First-principles data

Formula; Space group; System; Functional; Remark; Mean atomic volume [Å3/atom]; experiment
ScNbO₄; I4₁/amd; -; PET-OMAD-S (machine-learned potential); -; 12.9; -
HfPtS₃Se; P3m1; -; r2SCAN+D3(BJ); -; 21.4; -
Al₅AsSb₄; R3m; -2.4% biaxial strain in the (0001) plane; PBEsol; -; 27.1; -
CuAgHgSnSe₂Te₂; C2; -0.8% biaxial strain in the (010) plane; PET-OMat-S (machine-learned potential); -; 29.9; -
wurtsalt ZnZrN₂; -; at 5 GPa; PBEsol; -; 11.8; -
IrWO₄; I4₁md; -; HISS; -; 10.9; -
CsRbNiO₂; Cmcm; -; BEEF-vdW; -; 26.5; -
PtMnSe₄; P2/m; -; rVV10; not the ground state; 21.6; -
Ga3Al2BN6; P3m1; -; PBEsol; -; 10.2; -
ZnPb₂S₃; Immm; -; r2SCAN; -; 23.1; -
AgScSe2; I-42d; -; r2SCAN; -; 27.6; -
CdCN₂; R-3m; -; HSE06; -; 13.4; volume 13.10 Å³/atom (diffraction)